First-principles data

Crystal  Symmetry  System  experimental value  Theory  Remark  Result
orthorhombic CaCuLaS3  Cmcm  -  -  MACE-MPA-0 (machine-learned potential)  -  wavenumber of the lowest-lying optical phonon at the Brillouin zone centre (negative if imaginary) 63.83 cm-1
rock-salt CTi  Fm-3m  -  shear modulus 187 GPa (single-crystal shear modulus on the glide plane), Young's modulus 450 GPa (fcc), C11 512 GPa (single crystal), C12 113 GPa (NaCl structure), C44 175 GPa  BLYP  -  mean density of states in a window of roughly ±0.2 eV centred on EF 0.150 states/eV per atom; GH 166.0 GPa; Young's modulus E in the Hill approximation 401.1 GPa; elastic stiffness coefficient c11 450.3 GPa; elastic stiffness coefficient c12 118.4 GPa; elastic stiffness coefficient c44 166.0 GPa
triclinic tetrathiafulvalene (C6H4S4)  -  P = 3 GPa  C6H4S4 (P-1) at ambient pressure: volume 14.46 Å³/atom (100 K, diffraction)  SevenNet-l3i5+D3(BJ) (machine-learned potential)  doubtful: it relaxed to a cell whose proportions differ from the given one's by over 8%  average volume per atom 11.8 Å³/atom
monoclinic CoPtZr2  P21/m  -  -  PBEsol  doubtful  mean density of states in a window of roughly ±0.2 eV centred on EF 0.762 states/eV per atom
tetragonal Au2Cd2ScY  P4/mmm  biaxially strained by -3% in the (110) plane  -  r2SCAN  -  average volume per atom 20.2 Å³/atom
orthorhombic BeHg3SeTe3  Amm2  P = 3 GPa  -  MS2  -  median energy of optical transitions 3.407 eV
CuAlS2  R3m  -  CuAlS2 (chalcopyrite, I-42d): band gap 3.5 eV (direct)  HSE06  -  calculated lowest direct band-gap energy E_dir 2.911 eV; median energy of optical transitions 7.324 eV
monoclinic Au8Ni3  C2/m  -  -  r2SCAN  -  average volume per atom 15.7 Å³/atom
tetragonal Cu8Ni2RhRu  I4/mmm  -  -  HLE17  doubtful  spin polarization near the Fermi level -12.41 %
rhombohedral F6NaRe  R-3m  -  -  PBEsol+SOC  -  net magnetization 0.23 μB/atom
tetragonal AsGaIn4N4  I-4m2  -  -  PBEsol  -  wavenumber of the lowest-lying optical phonon at the Brillouin zone centre (negative if imaginary) 36.37 cm-1
Mg2LaNi9  R-3m  -  -  TASK  -  mean density of states in a window of roughly ±0.4 eV centred on EF 0.844 states/eV per atom
MnGa2SbO8  Cmmm  at 20 GPa  -  PBEsol+DMFT  -  max. long-lived d moment (PM state) 2.150 μB; maximum equal-time d-shell moment 2.576 μB
monoclinic HfMg2Sb4Zr  P2/m  -  -  r2SCAN  -  E_f -0.49 eV atom⁻¹
trigonal Al4AsBi5Ga2  P3m1  -  -  GAM  -  elastic stiffness coefficient c44 18.48 GPa; isotropic Poisson ratio (VRH) 0.256; isotropic aggregate VP 3.280 km/s; aggregate shear-wave velocity VS 1.879 km/s; Debye characteristic temperature from elastic data 192.5 K
In8Al  I4/mmm  -  -  r2SCAN  -  average volume per atom 25.3 Å³/atom
Mo5Al2C2N  R-3m  -  -  OFR2  doubtful: it includes the strain energy of another functional's geometry  E_f -0.16 eV atom⁻¹
TiV2Ta3Ge3  Amm2  +6.75% shear strain between [001] and [100]  -  PBEsol+DMFT  -  max. long-lived d moment (PM state) 0.612 μB; maximum equal-time d-shell moment 1.940 μB; ratio of the quasiparticle effective mass to the band mass 1.365
Co2In3  P-3m1  -  -  PET-OMat-S (machine-learned potential)  -  compression modulus 97 GPa
hexagonal CoPd3  P63/mmc  -  -  PBEsol  -  mean density of states in a window of roughly ±0.2 eV centred on EF 1.374 states/eV per atom; spin polarization near the Fermi level -73.19 %; GH 55.77 GPa; Young's modulus E in the Hill approximation 153.4 GPa; elastic stiffness coefficient c11 295.0 GPa; elastic stiffness coefficient c12 168.4 GPa
monoclinic NaSbSe2  C2/c  -  -  PBEsol  -  average volume per atom 25.6 Å³/atom
LuPo  R-3m  -  -  AM05+U  -  calculated E_gap 0.00 eV
hexagonal LuV2  P6/mmm  -  -  HSE06  -  mean density of states in a window of roughly ±0.2 eV centred on EF 0.555 states/eV per atom; average electron speed at the Fermi level 4.566 10⁵ m/s
orthorhombic AgGa2LiSe8Sn2  Imm2  -  -  r2SCAN  -  average volume per atom 24.0 Å³/atom